InGa3P2As2 in P3m1 (at 4 GPa) was studied in r²SCAN, where its lattice constant a equals 3.930 Å, its lattice constant c equals 13.02 Å, its density equals 5.110 g/cm³ and its mean distance to the nearest neighbour equals 2.380 Å.
Within r²SCAN, the La-Ag-In compound LaAgIn₅ in #123 is found to have a lattice constant a of 4.873 Å, a lattice constant c of 7.621 Å, a density of 7.533 g/cm³, a mean distance to the nearest neighbour of 3.011 Å and a mean distance from In to its 11 nearest neighbours of 3.286 Å.
Within r²SCAN, Li₂Ta₂SeS₃ in #156 (uniaxial strain ε = +1.5% along [11̄00]) is found to have a lattice constant a of 3.419 Å, a lattice constant c of 13.06 Å, a density of 6.980 g/cm³, a mean distance to the nearest neighbour of 2.522 Å, a shortest distance from Se to its first shell of neighbours of 2.593 Å and a longest distance from Se to its first shell of neighbours of 2.670 Å.
Cs2TiBr4Cl2 in I4/mmm was studied in r²SCAN, where its lattice constant a equals 7.540 Å, its lattice constant c equals 10.73 Å, its density equals 3.834 g/cm³, its mean distance to the nearest neighbour equals 2.747 Å and its mean distance from Cl to its nearest neighbour equals 2.344 Å.
Within r²SCAN, MgHg3ZnTe5 in R3m (at 1.5 GPa) is found to have a lattice constant a of 4.512 Å, a lattice constant c of 55.53 Å, a density of 6.766 g/cm³, a mean distance to the nearest neighbour of 2.748 Å, a shortest distance from Zn to its first shell of neighbours of 2.639 Å and a longest distance from Zn to its first shell of neighbours of 2.710 Å.
Mg₆HgSe₃Te₄ in #160 was studied in HSE06, where its lattice constant a equals 4.430 Å, its lattice constant c equals 76.01 Å, its density equals 4.217 g/cm³ and its mean distance to the nearest neighbour equals 2.680 Å.
La3NiAl5 in P-62m was studied in r²SCAN, where its lattice constant a equals 7.243 Å, its lattice constant c equals 4.540 Å, its density equals 4.914 g/cm³ and its mean distance to the nearest neighbour equals 2.843 Å.
Within r²SCAN, strontium chromium carbide (SrCr₂C₂) in #139 is found to have a lattice constant a of 3.676 Å, a lattice constant c of 10.77 Å, a density of 4.921 g/cm³, a mean distance to the nearest neighbour of 2.244 Å, a shortest distance from Sr to its first shell of neighbours of 3.223 Å and a longest distance from Sr to its first shell of neighbours of 3.676 Å.
Within r²SCAN, the Sc-Au-Ag compound Sc₂Au₃Ag in #99 is found to have a lattice constant a of 3.544 Å, a lattice constant c of 8.776 Å, a density of 11.88 g/cm³, a mean distance to the nearest neighbour of 2.860 Å and a mean distance from Ag to its 10 nearest neighbours of 2.914 Å.
Ga₃AlP₃As in #8 was studied in r²SCAN, where its lattice constant a equals 12.93 Å, its lattice constant b equals 3.897 Å, its lattice constant c equals 6.750 Å, its density equals 4.008 g/cm³, its mean distance to the nearest neighbour equals 2.371 Å and its β of the conventional cell equals 100.0 °.
calcium magnesium telluride (Ca₄MgTe₅) in #166 was studied in r²SCAN, where its lattice constant a equals 4.447 Å, its lattice constant c equals 54.63 Å, its density equals 4.380 g/cm³ and its mean distance to the nearest neighbour equals 3.132 Å.
As measured, Mn2B (CuAl2 type, I4/mcm) at ambient pressure has a = 5.148, c = 4.208 Å (X-ray diffraction) and a density of 7.19 g/cm³ (X-ray density, X-ray diffraction). Within r²SCAN, Mn2B in I4/mcm (at 8 GPa) is found to have a lattice constant a of 4.986 Å, a lattice constant c of 4.039 Å, a density of 7.984 g/cm³, a mean distance to the nearest neighbour of 2.094 Å and a mean distance from the Mn site to its 15 nearest neighbours of 2.429 Å.
Within r²SCAN, yttrium nickel mercury germanide (YNiHgGe₂) in #119 (+1.5% equibiaxial strain in (001)) is found to have a lattice constant a of 4.200 Å, a lattice constant c of 10.69 Å, a density of 8.691 g/cm³, a mean distance to the nearest neighbour of 2.633 Å, a shortest distance from Hg to its first shell of neighbours of 2.559 Å and a longest distance from Hg to its first shell of neighbours of 2.559 Å.
As measured, SrCuO2 (P4/mmm) has a = 3.925 Å (synthesised at high pressure and temperature). As measured, unstrained SrCuO2 (Cmcm) has a density of 5.32 g/cm³ (single crystal, X-ray density). Within r²SCAN, infinite-layer SrCuO₂ (uniaxial strain ε = +2.4% along [110]) is found to have a lattice constant a of 3.941 Å, a lattice constant c of 3.433 Å, a density of 5.705 g/cm³, a mean distance to the nearest neighbour of 2.131 Å, a shortest distance from O to its first shell of neighbours of 1.971 Å and a longest distance from O to its first shell of neighbours of 1.971 Å.
As measured, ZnSiP2 (I-42d) has a = 5.4, c = 10.44 Å and a density of 3.35 g/cm³ (chalcopyrite, pycnometric). chalcopyrite ZnSiP2 in I-42d was studied in r²SCAN, where its lattice constant a equals 5.373 Å, its lattice constant c equals 10.46 Å, its density equals 3.420 g/cm³, its mean distance to the nearest neighbour equals 2.280 Å, its shortest distance from Zn to its first shell of neighbours equals 2.361 Å and its longest distance from Zn to its first shell of neighbours equals 2.361 Å.
Within r²SCAN, hafnium tin oxide (HfSnO₄) in #119 is found to have a lattice constant a of 3.962 Å, a lattice constant c of 10.62 Å, a density of 7.199 g/cm³, a mean distance to the nearest neighbour of 2.051 Å and a mean distance from Sn to its 6 nearest neighbours of 2.064 Å.
the Ta-Rh compound TaRh₂ in #2 was studied in PBEsol, where its lattice constant a equals 3.923 Å, its lattice constant b equals 4.730 Å, its lattice constant c equals 5.434 Å, its density equals 14.48 g/cm³, its mean distance to the nearest neighbour equals 2.671 Å and its mean distance from Rh to its 12 nearest neighbours equals 2.756 Å.
the Ba-Bi compound Ba₃Bi₂ in #164 was studied in r²SCAN, where its lattice constant a equals 6.001 Å, its lattice constant c equals 7.536 Å, its density equals 5.864 g/cm³ and its mean distance to the nearest neighbour equals 3.591 Å.
magnesium cadmium zinc oxide (Mg₂CdZnO₄) in #115 (pressurized to 8 GPa) was studied in r²SCAN, where its lattice constant a equals 3.248 Å, its lattice constant c equals 9.213 Å, its density equals 4.961 g/cm³, its mean distance to the nearest neighbour equals 1.964 Å, its shortest distance from Mg to its first shell of neighbours equals 1.933 Å and its longest distance from Mg to its first shell of neighbours equals 1.933 Å.
Hf2SSe2Te in P3m1 (-0.75% uniaxial strain along [11-20]) was studied in r2SCAN+D3(BJ), where its lattice constant a equals 3.765 Å, its lattice constant c equals 12.61 Å, its density equals 7.268 g/cm³, its mean distance to the nearest neighbour equals 2.656 Å, its shortest distance from Se to its first shell of neighbours equals 2.641 Å and its longest distance from Se to its first shell of neighbours equals 2.689 Å.
GaO (gallium(II) oxide) in #71 (pressurized to 4 GPa) was studied in r²SCAN, where its lattice constant a equals 3.232 Å, its lattice constant b equals 3.951 Å, its lattice constant c equals 8.138 Å, its density equals 5.479 g/cm³, its mean distance to the nearest neighbour equals 1.940 Å and its shortest distance from O to its first shell of neighbours equals 1.940 Å.
ZrAuCu in I4mm was studied in PBEsol, where its lattice constant a equals 3.407 Å, its lattice constant c equals 8.618 Å, its density equals 11.68 g/cm³ and its mean distance to the nearest neighbour equals 2.753 Å.
the Mn-Ir-Pt-Au compound MnIrPtAu in #47 was studied in r²SCAN, where its lattice constant a equals 3.867 Å, its lattice constant b equals 3.956 Å, its lattice constant c equals 3.965 Å, its density equals 17.50 g/cm³ and its mean distance to the nearest neighbour equals 2.766 Å.
Hg7Se3Te4 in R3m was studied in r²SCAN, where its lattice constant a equals 4.535 Å, its lattice constant c equals 77.63 Å, its density equals 7.753 g/cm³ and its mean distance to the nearest neighbour equals 2.745 Å.
Cu₃Si (tricopper silicide) in #25 was studied in PBEsol, where its lattice constant a equals 2.641 Å, its lattice constant b equals 4.028 Å, its lattice constant c equals 4.370 Å, its density equals 7.815 g/cm³ and its mean distance to the nearest neighbour equals 2.490 Å.
the Zr-Ni compound ZrNi₅ in #65 (uniaxial strain ε = +0.8% along [010]) was studied in r²SCAN, where its lattice constant a equals 3.654 Å, its lattice constant b equals 10.80 Å, its lattice constant c equals 3.666 Å, its density equals 8.832 g/cm³, its mean distance to the nearest neighbour equals 2.493 Å and its shortest distance from Zr to its first shell of neighbours equals 2.588 Å.
Within r²SCAN, the Ca-Au-Ga compound Ca₂AuGa₃ in #8 (uniaxial strain ε = -2.4% along [001]) is found to have a lattice constant a of 10.52 Å, a lattice constant b of 4.469 Å, a lattice constant c of 7.087 Å, a density of 6.466 g/cm³, a mean distance to the nearest neighbour of 2.772 Å and a shortest distance from Ga to its first shell of neighbours of 2.614 Å.
Experiment gives LiIO3 (P63) at ambient pressure a = 5.481 Å. Experiment gives LiIO3 (α, hexagonal, P63) at ambient pressure a density of 4.5 g/cm³ (293 K). LiIO₃ (lithium iodate) in #173 (pressurized to 10 GPa) was studied in r²SCAN, where its lattice constant a equals 5.272 Å, its lattice constant c equals 4.593 Å, its density equals 5.462 g/cm³, its mean distance to the nearest neighbour equals 1.850 Å, its shortest distance from O to its first shell of neighbours equals 1.817 Å and its longest distance from O to its first shell of neighbours equals 2.001 Å.
Within r²SCAN, the Hf-Ru-Co-Al compound HfRuCoAl in #216 is found to have a lattice constant a of 6.113 Å, a density of 10.63 g/cm³ and a mean distance to the nearest neighbour of 2.647 Å.
Experimentally, unstrained CdS (cubic, F-43m) has a density of 4.82 g/cm³. Experimentally, unstrained CdS (zincblende, F-43m) has a = 5.82 Å (300 K). Within r²SCAN, zinc-blende CdS in F-43m (+1.5% uniaxial strain along [111]) is found to have a lattice constant a of 5.895 Å, a density of 4.686 g/cm³, a mean distance to the nearest neighbour of 2.551 Å, a shortest distance from Cd to its first shell of neighbours of 2.551 Å, a longest distance from Cd to its first shell of neighbours of 2.557 Å and a mean transverse strain of -0.470 %.
Within r²SCAN, Li2CdZnP2 in R3m is found to have a lattice constant a of 4.172 Å, a lattice constant c of 20.51 Å, a density of 4.087 g/cm³ and a mean distance to the nearest neighbour of 2.498 Å.
Experiment gives unstrained BiNbO4 (phase not stated) a density of 7.297 g/cm³ (from XRD lattice parameters). BiNbO₄ (bismuth orthoniobate) in #15 (+1% equibiaxial strain in (001)) was studied in HSE06, where its lattice constant a equals 7.217 Å, its lattice constant b equals 11.36 Å, its lattice constant c equals 5.120 Å, its density equals 7.657 g/cm³, its mean distance to the nearest neighbour equals 1.961 Å and its shortest distance from Bi to its first shell of neighbours equals 2.387 Å.